orthorhombic TiNbPb₂O₆ in Pmm2, #25 / MACE-MPA-0 (machine-learned potential) / bulk modulus: 76 GPa
D03 GaMn₃ / LDA / electronic density of states near the Fermi level (within about 0.2 eV): 1.183 states/eV per atom / Fermi velocity averaged over the Fermi surface: 1.573 10⁵ m/s / maximum site-projected spin moment: 2.052 μB [measured: GaMn3 (I4/mmm): ordered moment = 2 μB (powder, for Mn, neutron diffraction)]
orthorhombic ordered LiCuP₀.₂₅As₀.₇₅ in Amm2, #38 / MACE-MPA-0 (machine-learned potential) / Hill-averaged shear modulus G_H: 22.64 GPa / Young's modulus (Voigt–Reuss–Hill average): 59.62 GPa
trigonal ordered InTe₀.₂₅Se₀.₂₅S₀.₅ in P3m1, #156, +1% (0001) biaxial strain / PBE+D3(BJ) / a: 4.074 Å / unit-cell parameter c: 32.96 Å / D_calc: 5.118 g cm⁻³ / mean nearest-neighbour distance: 2.658 Å / minimum first-shell distance around In: 2.577 Å / longest In–X distance (X = first-shell neighbor): 2.809 Å